crystal, space group, case, method, mean atomic volume [A^3/atom], lab value
ordered Cs0.5Li0.5BeAs, P-3m1, -, r²SCAN+rVV10, 20, -
CsNa, F-43m, -, DFT (PBE), 117, -
LuBN2, I-42d, -, r²SCAN+rVV10, 9, -
Ba2NiWO6 (barium nickel tungstate), Fm-3m, -, r2SCAN meta-GGA, 13, volume 13.12 Å³/atom (diffraction)
MnNbCl6, P312, -, r²SCAN+U+rVV10, 25, -
Mn3S3·2H2O, C2, -, r²SCAN+rVV10, 13, -
Mn2CoZn2, I4/mmm, -, r2SCAN meta-GGA, 13, -
Li4CrN3, C2/m, -, r2SCAN meta-GGA, 10, -
ScPt2, I4/mmm, -, r2SCAN meta-GGA, 17, -
Sc2Ir4PtAlB2, P4/mbm, -, r2SCAN meta-GGA, 13, -
CaBeB, P6_3/mmc, -, r2SCAN meta-GGA, 15, -
RaN2, C2/c, -, r2SCAN meta-GGA, 20, -
Li2ZrV2O5, C2/m, -, r2SCAN meta-GGA, 10, -
Li2SrCaF6, R32, -, HSE06 hybrid DFT, 11, -
Co2Ni, R-3m, -, r2SCAN meta-GGA, 11, -
β-TiCl3, P63/mcm, -, rev-vdW-DF2, 24, volume 24.77 Å³/atom (diffraction)
Ni2ZnSi, P2_1, -, r2SCAN meta-GGA, 11, -
Th2SeS2, Pnma, NSP calculation, r²SCAN+rVV10, 24, -
CrMoO4, C2/m, -, r²SCAN+U, 10, -
OsGaGe, P4/nmm, -, r2SCAN meta-GGA, 16, -
Ba2LaBiO6, R-3, -, r²SCANh, 17, -
SrLaVO4, C2, -, r²SCAN+U, 14, -
CaO, P42/mnm, -, r2SCAN meta-GGA, 18, CaO (Fm-3m): volume 13.91 Å³/atom (diffraction)
Fe3Co4RhB2, P4/mbm, -, DFT (PBE), 11, -
ordered Ge2I0.5Cl0.5, P3m1, -, r²SCAN+D4, 28, -
ordered CrSBr0.5Cl0.5, P3m1, -, r²SCAN+rVV10, 20, -
LaAc2Al3, P6_3/mmc, -, r2SCAN meta-GGA, 30, -
VNi3Be4, P4/mmm, -, r2SCAN meta-GGA, 9, -
Li2PtSb2, I41/amd, -, r²SCAN+rVV10, 19, -
CaMgBe2Se4, I-4, -, HSE06 hybrid DFT, 23, -
ScAsO4 (scandium arsenate), P2_1/c, -, DFT (PBE), 11, -
NaCo4S5, P-6m2, -, r2SCAN meta-GGA, 16, -